spinel zinc thiochromite (space group Fd-3m)
functional: BEEF-vdW
volume per atom: 18.4 Å³/atom
expt.: volume = 17.78 Å³/atom (diffraction)

CsYCdSe3 (space group Cmcm)
functional: SCAN
volume per atom: 31.8 Å³/atom
expt.: volume = 30.91 Å³/atom (153 K, diffraction)

X2-YSO
functional: HSE06 hybrid DFT
volume per atom: 13.4 Å³/atom
expt.: volume = 13.32 Å³/atom (diffraction)

orthorhombic arsenic(V) oxide (As2O5) (space group P212121)
functional: PET-OMATPES (a learned potential that was trained on r²SCAN), at its own relaxed structure and not DFT's
volume per atom: 12.3 Å³/atom
expt.: volume = 12.07 Å³/atom (diffraction)

EuCdGeS4 (space group Ama2)
functional: RPBE
volume per atom: 26.1 Å³/atom

FeB-type YPt (space group Pnma)
functional: SCAN
volume per atom: 21.8 Å³/atom

MAX-phase V2GeC
functional: DFT (PBEsol)
volume per atom: 11.5 Å³/atom

tetragonal HfAg (space group P4/nmm)
functional: DFT (PBE)
volume per atom: 19.7 Å³/atom

trigonal Te (space group P3121)
functional: revTPSS
volume per atom: 33.9 Å³/atom
expt.: volume = 34.00 Å³/atom (diffraction)

β-silver(I) telluride (space group P21/c)
functional: revPBE+D3
volume per atom: 21.5 Å³/atom
expt.: volume = 22.61 Å³/atom (diffraction)

tetragonal Zn3P2S8 (space group P-4n2)
functional: DFT (PBEsol)
volume per atom: 20.8 Å³/atom
expt.: volume = 21.31 Å³/atom (diffraction)

Ruddlesden-Popper Ba2ZrS4
functional: r²SCAN0
volume per atom: 27.9 Å³/atom

CsCl-type RhGa
functional: PET-OMat (a learned potential that was trained on PBE), at its own relaxed structure and not DFT's
volume per atom: 14.0 Å³/atom
expt.: volume = 13.55 Å³/atom (diffraction)

tetragonal lanthanum copper oxyselenide (LaCuOSe) (space group P4/nmm)
functional: revPBE+D3
volume per atom: 17.3 Å³/atom
expt.: volume = 18.19 Å³/atom (diffraction)

orthorhombic K2CuNbS4 (space group Fddd)
functional: PBE0
volume per atom: 27.2 Å³/atom
expt.: volume = 26.50 Å³/atom (diffraction)

half-Heusler GdPdBi
functional: HSEsol
volume per atom: 24.5 Å³/atom

tetragonal Nd10OSe14 (space group I41/acd)
functional: rVV10
volume per atom: 26.5 Å³/atom
expt.: volume = 25.10 Å³/atom (293 K, diffraction)

orthorhombic GdPt (space group Pnma)
functional: HSE06+D3
volume per atom: 21.4 Å³/atom
expt.: volume = 22.25 Å³/atom (diffraction)

C14 ScMn2 (space group P63/mmc)
functional: SCAN
volume per atom: 16.3 Å³/atom

CaC2-type barium acetylide
functional: DFT (PBEsol)
volume per atom: 22.2 Å³/atom

rock salt potassium hydride
functional: r²SCANh
volume per atom: 22.6 Å³/atom
expt.: volume = 23.15 Å³/atom (diffraction)

orthorhombic lithium indium sulfide (LiInS2) (space group Pna21)
functional: HSE06 hybrid DFT
volume per atom: 22.9 Å³/atom
expt.: volume = 22.43 Å³/atom (diffraction)

trigonal ZrSeS (space group P3m1)
functional: r2SCAN meta-GGA
volume per atom: 25.4 Å³/atom

A15 V3Ga (space group Pm-3n)
functional: AM05
volume per atom: 13.1 Å³/atom